Calculated properties

According to GFN1-xTB (tight binding), Cu$_4$ICl$_3$ (space group P-43m) has an electron band mass of 0.34 m_e.
According to DFT-PBEsol, hcp Y (space group P63/mmc) (at 4 GPa) has a N(E) within ~0.2 eV of E$_F$ of 1.846 states/eV per atom, a Fermi velocity averaged over the Fermi surface of 2.654 10⁵ m/s, a shear modulus (VRH average) of 27.32 GPa, an aggregate Young's modulus Y (VRH) of 69.85 GPa, an elastic constant C$_{11}$ of 86.44 GPa and an elastic constant C$_{12}$ of 30.81 GPa. In experiments on Y (hcp, P63/mmc) at ambient pressure, the Young's modulus is 64.8 GPa. In experiments on Y (hexagonal, P63/mmc) at ambient pressure, the shear modulus is 25.6 GPa, the C11 is 77.9 GPa (single crystal, 298 K, adiabatic) and the C12 is 28.5 GPa (single crystal, 298 K, adiabatic).
At the rev-vdW-DF2 level, BN (boron nitride) (space group Fmm2) (biaxially strained by -1.5% in the (010) plane) shows a V/N of 8.7 Å^3/atom. As measured, unstrained BN (F-43m) has a volume of 5.91 Å³/atom (diffraction).
At the DFT-PBEsol level, WMo$_2$ (space group I4/mmm) (in the TiMo$_2$ lattice) shows a ⟨d$_{NN}$⟩ of 2.710 Å and a mean distance between the tungsten site and the 8 closest atoms of 2.710 Å.
At the GLLB-SC level, YGaN$_2$ (space group P3m1) (biaxially strained by -1% in the (0001) plane) shows an electron band mass of 0.19 m_e.
According to DFT (LDA), GaP (gallium phosphide) (space group F-43m) (in the GaAs lattice) has a calculated minimum direct energy gap of 0.890 eV. Measurements on unstrained GaP (zincblende, F-43m) find a smallest direct gap of 2.8 eV (0 K).
At the DFT-PBEsol level, MAX-phase niobium gallium carbide shows a lattice parameter a of 3.118 Å, a unit-cell parameter c of 13.47 Å, a theoretical density of 7.837 g/cm3 and a ⟨d$_{NN}$⟩ of 2.329 Å. In the lab, it shows a = 3.13, c = 13.56 Å and a density of 7.73 g/cm³ (theoretical density from lattice parameters).
According to DFT-PBE, ScInN$_2$ (space group R-3m) has a B$_0$ of 179 GPa.